First-principles data

| formula | space group | system | theory | remark | result | experimental value |
|---|---|---|---|---|---|---|
| Ca₃Hf₃Ge₂C₂ | P4̄m2 | - | WC | - | density of states within about 0.2 eV of the Fermi energy 0.493 states/eV per atom | - |
| PbGe | F-43m | on the lattice of SnGe | rev-vdW-DF2 | - | density of states within about 0.2 eV of the Fermi energy 0.133 states/eV per atom | - |
| TaS₂ | - | isolated sheet, +0.8% biaxial strain in its plane | GGA-PBEsol | - | density of states within about 0.2 eV of the Fermi energy 0.740 states/eV per atom; elastic strain energy 2.117 meV per atom; average in-plane stress (tensile positive) 1.280 N/m | - |
| NbMoPt6 | P-6m2 | -1% uniaxial strain along [0001] | rev-vdW-DF2 | - | density of states within about 0.2 eV of the Fermi energy 0.641 states/eV per atom; elastic strain energy 1.620 meV per atom; uniaxial normal stress (compression negative) -3.515 GPa | - |
| MoReSe₄ | - | isolated sheet, on the lattice of MoReS4 | GGA-PBE | - | density of states within about 0.2 eV of the Fermi energy 0.397 states/eV per atom | - |
| In₃Te₄ | R3̄m | +2.4% biaxial strain in the (0001) plane | PBE+D3(BJ) | - | density of states within about 0.2 eV of the Fermi energy 0.270 states/eV per atom; elastic strain energy 7.589 meV per atom; half-trace of the in-plane stress tensor (compression negative) 1.615 GPa | - |
| Cu3Au-type MnPd₃ | - | - | GGA-PBEsol | - | density of states within about 0.2 eV of the Fermi energy 0.968 states/eV per atom; average Fermi velocity 3.352 10⁵ m/s; spin polarization around the Fermi energy -6.01 %; highest spin moment of any atom 3.852 μB; G_H 67.68 GPa; Young's modulus E in the Hill approximation 180.9 GPa | MnPd3 (tetragonal, I4/mmm): ordered moment = 4.1 μB (for Mn, 77 K) |
| AgAl | P-6m2 | +2.4% uniaxial strain along [0001], other dimensions held | SCAN | - | density of states within about 0.2 eV of the Fermi energy 0.257 states/eV per atom; average Fermi velocity 10.08 10⁵ m/s | - |
| 211 MAX phase Ti₂AlC | - | at 3 GPa | GGA-PBEsol | - | density of states within about 0.2 eV of the Fermi energy 0.334 states/eV per atom | - |
| CoAl | R-3m | -0.75% uniaxial strain along [11-20] | GGA-PBE | - | density of states within about 0.2 eV of the Fermi energy 0.872 states/eV per atom; average Fermi velocity 3.516 10⁵ m/s; spin polarization around the Fermi energy -29.01 %; highest spin moment of any atom 0.676 μB | - |
| Li₄Tl₂CSe | R3̄m | - | LAK | - | density of states within about 0.2 eV of the Fermi energy 0.222 states/eV per atom | - |
| NiAs-type NiTe | P63/mmc | -3% uniaxial strain along [0001] | LDA | - | density of states within about 0.2 eV of the Fermi energy 0.606 states/eV per atom; elastic strain energy 6.918 meV per atom; uniaxial normal stress (compression negative) -4.107 GPa | - |
| Mg₅In | P6̄2m | +2.4% biaxial strain in the (0001) plane | GGA-PBE | doubtful | density of states within about 0.2 eV of the Fermi energy 0.423 states/eV per atom; elastic strain energy 5.021 meV per atom | - |
| W₄Te₃S₅ | - | isolated sheet | SCAN | - | density of states within about 0.2 eV of the Fermi energy 0.202 states/eV per atom | - |
| ReSSe | P-6m2 | - | LDA | - | density of states within about 0.2 eV of the Fermi energy 0.866 states/eV per atom | - |
| Li2AgBi | F-43m | - | LDA | - | density of states within about 0.2 eV of the Fermi energy 0.075 states/eV per atom | - |
| rock-salt TaC | Fm-3m | - | GGA-PBEsol | - | density of states within about 0.2 eV of the Fermi energy 0.313 states/eV per atom; average Fermi velocity 9.640 10⁵ m/s | - |
| hexagonal NiSb | - | - | PBEsol+SOC | - | density of states within about 0.2 eV of the Fermi energy 0.508 states/eV per atom; average Fermi velocity 5.945 10⁵ m/s | - |
| InGaPSb | P3m1 | +1% biaxial strain in the (0001) plane | GGA-PBEsol | - | density of states within about 0.2 eV of the Fermi energy 0.149 states/eV per atom; elastic strain energy 1.598 meV per atom; half-trace of the in-plane stress tensor (compression negative) 0.994 GPa; average Fermi velocity 3.304 10⁵ m/s | - |
| SnPt2Se6 | P-3m1 | - | LDA (VWN) | - | density of states within about 0.2 eV of the Fermi energy 0.131 states/eV per atom | - |
| SiC | P3m1 | - | LDA | - | density of states within about 0.2 eV of the Fermi energy 0.257 states/eV per atom | - |
| Mn₂IrCo | C2/m | - | LDA (VWN) | not the ground state | density of states within about 0.2 eV of the Fermi energy 1.538 states/eV per atom; average Fermi velocity 2.776 10⁵ m/s; highest spin moment of any atom 0.000 μB | - |
| Mo2RhPt | Pmm2 | -1.6% biaxial strain in the (100) plane | RPBE | - | density of states within about 0.2 eV of the Fermi energy 0.815 states/eV per atom | - |
| PtAu | P4/mmm | +0.5% biaxial strain in the (110) plane | r²SCAN+rVV10 | - | density of states within about 0.2 eV of the Fermi energy 0.718 states/eV per atom; average Fermi velocity 5.398 10⁵ m/s; elastic strain energy 0.343 meV per atom; half-trace of the in-plane stress tensor (compression negative) 0.591 GPa | - |
| Mn₂Fe₄CdPb | R3̄m | - | GGA-PBE | - | density of states within about 0.2 eV of the Fermi energy 1.215 states/eV per atom; spin polarization around the Fermi energy -44.56 %; highest spin moment of any atom 2.733 μB | - |
| Cd2AsI | P-6m2 | - | rev-vdW-DF2 | - | density of states within about 0.2 eV of the Fermi energy 0.242 states/eV per atom; average Fermi velocity 4.836 10⁵ m/s | - |
| CoAg | P4/nmm | - | WC | - | density of states within about 0.2 eV of the Fermi energy 0.778 states/eV per atom; average Fermi velocity 3.636 10⁵ m/s; spin polarization around the Fermi energy -55.63 %; highest spin moment of any atom 1.777 μB | - |
| CoNi | P6₃/mmc | on the lattice of CoCu | LDA | - | density of states within about 0.2 eV of the Fermi energy 1.131 states/eV per atom; average Fermi velocity 3.092 10⁵ m/s; spin polarization around the Fermi energy -71.13 %; highest spin moment of any atom 1.703 μB | unstrained CoNi (alloy, Fm-3m): ordered moment = 1.8 μB (for Co, neutron diffuse scattering) |
| HfSi₂CGe₂ | P3m1 | - | r²SCAN | - | density of states within about 0.2 eV of the Fermi energy 0.368 states/eV per atom | - |
| AgCu₂Ge | Pm | -1.5% uniaxial strain along [010] | GGA-PBE | - | density of states within about 0.2 eV of the Fermi energy 0.284 states/eV per atom; uniaxial normal stress (compression negative) -0.957 GPa | - |
| TiSi | Cmmm | -4.5% biaxial strain in the (001) plane | optB88-vdW | - | density of states within about 0.2 eV of the Fermi energy 0.526 states/eV per atom; elastic strain energy 35.13 meV per atom; half-trace of the in-plane stress tensor (compression negative) -8.832 GPa | - |
| NbW | Cmmm | - | optB88-vdW | - | density of states within about 0.2 eV of the Fermi energy 0.612 states/eV per atom; average Fermi velocity 7.703 10⁵ m/s | - |